- AgGaS2 [Fdd2]: HSE06 mean atomic volume 22 Å³ per atom; vs experiment: AgGaS2 (I-42d): volume 21.30 Å³/atom (diffraction)
- Co2AlSiGe2 [P-4m2]: r2SCAN mean atomic volume 14 Å³ per atom
- La4Ni5PtMn2Si8 [I-42m]: HSE06 mean atomic volume 17 Å³ per atom
- Sc2C3N6 [R32]: r2SCAN mean atomic volume 14 Å³ per atom
- Ir8Te5S7 [P1]: r2SCAN mean atomic volume 19 Å³ per atom
- Al9Ni4Pt2 [R3]: PBEsol mean atomic volume 14 Å³ per atom
- TiNbAu8 [P4/m]: HSE06 mean atomic volume 17 Å³ per atom
- MnNiS4 [C2/m]: rVV10 mean atomic volume 17 Å³ per atom